{"compound": "ilmenite sodium bismuthate", "measured": "volume 14.30 Å³/atom (diffraction)", "method": "GGA-PBE", "average volume per atom [Å³/atom]": 15}
{"compound": "Rb4K2Fe2O5", "space_group": "C2/m, #12", "method": "r²SCAN", "maximum local magnetic moment [μ_B]": 3.10, "Js [T]": 0.00, "energy of the lowest non-ferromagnetic order relative to the ferromagnetic state [meV per magnetic atom]": -111}
{"compound": "Tl3TaS4", "space_group": "Pmn21", "method": "r²SCAN", "total magnetic moment per atom [μ_B/atom]": 0.0}
{"compound": "B2O3 (boron oxide)", "space_group": "C2/c, #15", "measured": "B2O3 (amorphous): shear modulus 6.8 GPa (glass, listed for glass transition range), Young's modulus 17 GPa", "method": "r²SCAN+rVV10", "shear modulus G [GPa]": 46, "Young modulus [GPa]": 109}
{"compound": "Ti3VSn2", "space_group": "P-6m2, #187", "method": "r²SCAN", "total magnetic moment per atom [μ_B/atom]": 0.0}
{"compound": "LiSnCl3", "space_group": "P63", "method": "HSE", "calculated direct gap Eg^dir [eV]": 4.46}
{"compound": "Hg2As2O3", "space_group": "I213", "method": "r²SCAN+rVV10", "E_f [eV/atom]": -0.8}
{"compound": "YCrO4", "space_group": "I41/a", "method": "r²SCAN+U", "shear modulus G [GPa]": 62, "Young modulus [GPa]": 164}